DFT results

crystal; symmetry; case; method; remark; result; experimental value
3C-AlN; -; Al-site Pd, 1 in 27; N12; -; "calculated widest gap near the Fermi level 1.446 eV; calculated gap between filled and empty levels 0.149 eV"; undoped AlN (zincblende, F-43m): band gap = 5.34 eV
AlB2-type MnB2; -; Mn-site Al, 1 in 8; r2SCAN+rVV10; not the ground state; "density of states within about 0.4 eV of the Fermi level 0.353 states/eV per atom; spin polarisation near the Fermi level 49.62 %; net spin moment of the cell 20.47 μB; largest spin moment on one atom 3.136 μB"; -
TiMo3Ga2C2; P3m1; Mo-site W (site 2 of 3), 1 in 12; HSE; -; density of states within about 0.4 eV of the Fermi level 0.343 states/eV per atom; -
h-YInO3; -; Y-site Pb (site 2 of 2), 1 in 6; DD-RSH-CAM; doubtful; calculated widest gap near the Fermi level 1.639 eV; undoped YInO3 (P63cm): band gap = 3.8 eV (powder, diffuse reflectance edge)
UNi4Zn; F-43m; Ga substituting for Zn, 1 in 4; r²SCAN; -; density of states within about 0.4 eV of the Fermi level 1.330 states/eV per atom; -
Ni6V6O19Cl2; P1; far pair; r²SCAN; doubtful: the cells may differ in a second way, such as a distortion that only some of them made, so their differences needn't come from the stated change; interaction energy of the pair (negative for attraction) -0.254 eV; -
LiMnF4(010); P21/c; 11.6 Å film; GGA-PBEsol; -; electron affinity 5.64 eV; -
W3ReSe8; Pmm2; Nb substituting for W (site 3 of 3), 1 in 6; r2SCAN+D3(BJ); -; "lattice constant a 3.343 Å; lattice constant b 12.75 Å; lattice constant c 5.740 Å; mean distance from the doped site to its 6 nearest neighbours 2.565 Å; change in volume per atom -0.466 %"; -
Fe3Al2B2(110); Cmmm; 14.2 Å film; r²SCAN; doubtful: it includes the strain energy of another functional's geometry; surface energy 2.85 J/m2; -
CaMg3C4O12; R32; S substituting for O (site 2 of 3), 1 in 24; DFT-LDA; doubtful: it includes the strain energy of another functional's geometry; substitution energy 4.71 eV; -
Fe4CoPt3; I4/mmm; (100) surface, 7.5 Å film; GGA-PBEsol; -; work function 4.99 eV; -
RuCoNiCu2Al5; Amm2; -; GGA-PBEsol; -; "Poisson's ratio (Hill average) 0.287; longitudinal speed of sound in a polycrystal 6.594 km/s; transverse speed of sound in a polycrystal 3.604 km/s; elastic Debye temperature 517.4 K; spin polarisation near the Fermi level -0.14 %"; -
LaRh2Si2N(100); I4/mmm; 6.0 Å film; HSE; -; work function 3.87 eV; -
PdAg2; Pnma; (001) surface, 9.1 Å film; r²SCAN; -; surface energy 1.15 J/m2; -
AgInS2O8; C2/m; -; r²SCAN; -; calculated band gap 2.82 eV; -
Pt3Ag3Te8; R-3m; Te-site Se (next to 1 Ag and 3 Pt), 1 in 16; GGA-PBEsol; -; density of states within about 0.4 eV of the Fermi level 0.525 states/eV per atom; -